DFT results

Calculations on ε-Ti2N(100) (t_film = 9.9 Å) with DFT-PBE yield a ⟨d_NN⟩ of 2.053 Å, a vertical distance between the film's topmost and bottommost nuclei of 8.877 Å and a minimum atomic pair distance r_min of 1.977 Å.
Calculations on WC-type NbN with DFT-PBEsol yield a formation enthalpy of -1.37 eV per atom. In the lab, NbN (phase not stated) shows a formation enthalpy of -236.4 kJ/mol (298.15 K).
With DFT-PBEsol, we obtain for the (11-20) surface of RuIr (P-6m2) (9.6 Å film) a D(E) averaged from about 0.2 eV below to about 0.2 eV above E_F of 1.409 states/eV per atom.
Calculations on Cr4MnVO8 (No. 216) with TPSS (remark: not the ground state) yield a largest on-site spin moment of 2.952 Bohr magnetons.
Calculations on AuBeSb (No. 186) with SevenNet-0 (machine-learned potential) (remark: doubtful: it relaxed to a cell whose proportions differ from the given one's by over 8%) yield a formation enthalpy of 0.02 eV per atom.
With DFT-HSE06, we obtain for Li3Cl2I (No. 139) a computed minimum vertical band gap of 5.992 eV.
Calculations on PdSi (Pmmn) with DFT-PBEsol yield a D(E) averaged from about 0.2 eV below to about 0.2 eV above E_F of 0.247 states/eV per atom and an average Fermi velocity of 7.270 10⁵ m/s.
Calculations on the (100) surface of HfTiO4 (Pmn21) (3.9 Å film) with TPSS yield an E_vac − E_VBM of 7.61 eV.
With DFT-PBEsol, we obtain for cobalt incorporated on the silicon sublattice in SiGe (No. 51) (-1.2% (100) biaxial strain ({110} of the parent cubic lattice), 1 out of 16 replaced) an a of 3.949 Å, a unit-cell parameter b of 3.888 Å, a cell parameter along the c axis of 5.485 Å, an average nearest-neighbor distance at the 4-coordinate dopant site of 2.240 Å and a volumetric strain based on volume per atom of -0.020 %.
Calculations on zirconium incorporated on the titanium sublattice in Ti2HfCN2 (No. 164) (1 out of 8) with DFT-PBEsol yield a ΔE_sub of 0.25 eV.
With PET-MAD-S 1.6+D3(BJ) (machine-learned potential), we obtain for zincblende GaP an atomic volume of 19.9 Å3/atom. When it is measured, the volume is 20.24 Å³/atom (diffraction).
With r²SCAN+SOC, we obtain for β-tin-type InSb(100) (No. 119) (t_film = 5.8 Å) a D(E) averaged from about 0.2 eV below to about 0.2 eV above E_F of 0.356 states/eV per atom.
Calculations on Pt2Pd6SiGe7 (No. 8) with DFT-PBEsol yield a D(E) averaged from about 0.4 eV below to about 0.4 eV above E_F of 0.279 states/eV per atom and a ΔH_mix relative to PtPd3Si4 (Cmc21) and PtPd3Ge4 (Cmc21) of 2.190 meV atom⁻¹.
Calculations on the (010) surface of Sc3AlN4 (C2/m) (7.7 Å film) with DFT (LDA) yield a computed minimum vertical band gap of 0.557 eV.
Calculations on TiInO3 (No. 161) with DFT-PBE (remark: doubtful: the cell and its end members may not have kept one structure) yield a ΔH_mix relative to Ti2O3 (R-3c) and In2O3 (R-3c) of 80.90 meV atom⁻¹.
Calculations on Zr4CuHg (No. 123) with DFT-PBE yield a D(E) averaged from about 0.2 eV below to about 0.2 eV above E_F of 0.854 states/eV per atom, an isotropic shear modulus μ (Hill approximation) of 37.47 GPa, a Hill-averaged Young's modulus of 100.1 GPa, an elastic constant C11 of 154.5 GPa, an elastic constant C12 of 50.79 GPa and an elastic constant C13 of 92.42 GPa.